Calculations on HfWO5 (Pm) (+2% biaxial strain parallel to (100)) with PET-OMat-S (machine-learned potential) yield an E(ε) − E(0) of 8.100 meV per atom and an avg. in-plane stress (+ = tension) of 4.254 GPa.
With DFT-PBE, we obtain for ordered Ge0.375Si0.625 (Pm) (-1.6% strain applied along the [100] axis) an E(ε) − E(0) of 2.530 meV per atom and a uniaxial stress σ (positive in tension) of -2.358 GPa.
With rev-vdW-DF2, we obtain for MnPS3 (manganese phosphorus trisulfide) (C2/m) (+2.4% biaxial strain parallel to (001)) a unit-cell parameter a of 6.137 Å, a cell parameter along the b axis of 10.64 Å, a unit-cell parameter c of 6.648 Å, a density of 2.922 g/cm3, a mean nearest-neighbour distance of 2.165 Å and a shortest center-to-vertex distance in the P coordination polyhedron of 2.055 Å. Experimentally, MnPS3 (C2/m) has a = 6.077, b = 10.524, c = 6.796 Å (on the paper's own axes).
Calculations on Mn2Re2O7 (I41/amd) with PBE+U yield a largest local spin magnetic moment μ_spin of 4.640 μ_B.
Calculations on Zr5Al2C3 (R-3m) (+1.6% biaxial (11-20) strain at constant perpendicular cell length) with AM05 yield a density of states within about 0.2 eV of the Fermi energy of 0.309 states/eV per atom.
With WC, we obtain for ordered Ga0.5Al0.5Sb (R3m) a reciprocal of the direction-averaged inverse hole effective mass of 0.080 m0.
Calculations on TiTaWMo (Cmm2) (-0.8% biaxial strain in the (010) plane) with PET-OMAD-S (machine-learned potential) yield an E(ε) − E(0) of 1.571 meV per atom and an avg. in-plane stress (+ = tension) of -2.006 GPa.
With DFT-PBEsol, we obtain for Ba4HfO6 (R-3c) (+1.5% strain applied along the [0001] axis) an E(ε) − E(0) of 2.049 meV per atom and a uniaxial stress σ (positive in tension) of 2.536 GPa.
With DFT-r2SCAN, we obtain for δ-tungsten mononitride (+3% biaxial strain parallel to (0001)) a mean Fermi velocity ⟨v_F⟩ of 6.875 10⁵ m/s.
With PBE+D3(BJ), we obtain for TeO2 (tellurium dioxide) (P2_12_12_1) (remark: doubtful: it includes the strain energy of another functional's geometry) a formation energy per atom of -1.1 eV atom⁻¹. In the lab, TeO2 (P41212) shows a formation enthalpy of -322.7 kJ/mol.
With PET-OMat-S (machine-learned potential), we obtain for CsO3Cl (Pnma) (+2.4% biaxial strain in the (001) plane) a volume of 25 A^3/atom. Measurements on unstrained CsO3Cl (R3m) find a volume of 19.67 Å³/atom (298 K, diffraction).
With DFT-PBE, we obtain for ordered In0.75Al0.25P0.75Sb0.25 (Amm2) (at the lattice parameters of Ga3AlP3Sb) a B_0 of 112 GPa.
With DFT-PBEsol, we obtain for Rb2KNbO8 (I-42m) a formation energy per atom of -1.5 eV atom⁻¹.
Calculations on Si2CGe (P-4m2) with PET-OMat-S (machine-learned potential) (remark: without LO-TO splitting) yield a highest-frequency Γ mode without LO–TO splitting of 598 1/cm.
Calculations on NiGeC (F-43m) with BLYP yield a density of states within about 0.2 eV of the Fermi energy of 0.463 states/eV per atom and a mean Fermi velocity ⟨v_F⟩ of 5.693 10⁵ m/s.
With DFT-PBEsol, we obtain for ordered Sc0.5Ga0.5N (Fd-3m) a total-energy difference E − E(ordered R-3m) of 6.327 meV per atom.
With rev-vdW-DF2, we obtain for CdSiP2 (R3m) (on the lattice of PbSiP2) a theoretical E_gap of 0.0 eV. Experiment gives unstrained CdSiP2 (I-42d) a band gap of 2.2 eV.
Calculations on ordered Si2.5Ge0.5C2 (I-4) (+1% biaxial strain parallel to (001)) with DFT-PBE yield an E(ε) − E(0) of 2.462 meV per atom and an avg. in-plane stress (+ = tension) of 3.190 GPa.
Calculations on InGaO3 (Cm) (+2% uniaxial strain along [010], other dimensions held) with DFT-PBE yield an E(ε) − E(0) of 3.196 meV per atom and a uniaxial stress σ (positive in tension) of 4.272 GPa.
Calculations on K2TaSbO6 (P4/mmm) (+1% uniaxial strain along [110]) with SevenNet-0 (machine-learned potential) yield a volume of 13 A^3/atom.
With DFT-PBE, we obtain for PdAu (R-3m) (+3.6% biaxial strain parallel to (10-10)) a density of states within about 0.2 eV of the Fermi energy of 0.680 states/eV per atom, a mean Fermi velocity ⟨v_F⟩ of 4.961 10⁵ m/s, an E(ε) − E(0) of 22.44 meV per atom and an avg. in-plane stress (+ = tension) of 6.002 GPa.
Calculations on ZnNi3O4 (R-3m) (+1% biaxial strain parallel to (0001)) with PET-OMat-S (machine-learned potential) yield an E(ε) − E(0) of 1.880 meV per atom and an avg. in-plane stress (+ = tension) of 3.108 GPa.
Calculations on BaTe3 (P-421m) with PET-OMat-S (machine-learned potential) yield a volume of 36 A^3/atom.
With PET-MAD-S 1.6 (machine-learned potential), we obtain for PbBPF10 (P-62m) a formation energy per atom of -2.9 eV atom⁻¹.
With PET-MAD-S 1.6 (machine-learned potential), we obtain for Hf3Ta2NbC6 (C2/m) (+2% biaxial (001) strain at constant perpendicular cell length) an E(ε) − E(0) of 15.94 meV per atom and an avg. in-plane stress (+ = tension) of 10.56 GPa.
With DFT-PBEsol, we obtain for ordered Si0.5Ge0.5 (I-4m2) a unit-cell parameter a of 3.926 Å, a unit-cell parameter c of 16.59 Å, a density of 3.925 g/cm3, a mean nearest-neighbour distance of 2.391 Å, a shortest center-to-vertex distance in the Si coordination polyhedron of 2.371 Å and a longest Si bond length in the first coordination shell of 2.399 Å.
With PBE0@PBE, we obtain for a nanosheet of GeSb2SeTe3 (-1% uniaxial strain along the shortest lattice vector) (remark: doubtful: the step to a band edge, which was taken from another method's bands, may not hold here) an E_vac − E_VBM of 6.4 eV.
Calculations on ordered Hf1.5Ti0.5AlC (P3m1) with vdW-DF-C09 yield a density of states within about 0.2 eV of the Fermi energy of 0.322 states/eV per atom.
Calculations on TiTaAl6 (Cmmm) (+3% biaxial strain in the (010) plane, other dimensions held) with DFT-r2SCAN yield a mean nearest-neighbour distance of 2.784 Å, a shortest center-to-vertex distance in the Ti coordination polyhedron of 2.784 Å and a longest Ti bond length in the first coordination shell of 2.906 Å.
Calculations on FeCrSi2 (P21) (+1.5% uniaxial strain along [100]) with SevenNet-l3i5 (machine-learned potential) yield a volume of 12 A^3/atom.
Calculations on ordered Mg0.5Zn0.5S0.5Se0.5 (P3m1) (under 3 GPa) with DFT-r2SCAN yield a relative volume variation of -4.307 %.
Calculations on rock-salt lanthanum monosulfide (Fm-3m) with DFT-PBE yield an elastic modulus C44 of 23.24 GPa, a Poisson's ratio from the Hill-averaged bulk and shear moduli of 0.287, a v_L (polycrystal) of 4.912 km/s, a v_t (polycrystal) of 2.683 km/s and an elastic Debye temperature θ_D of 302.8 K. As measured, it has a Debye temperature of 276 K (calorimetric, low-temperature specific heat).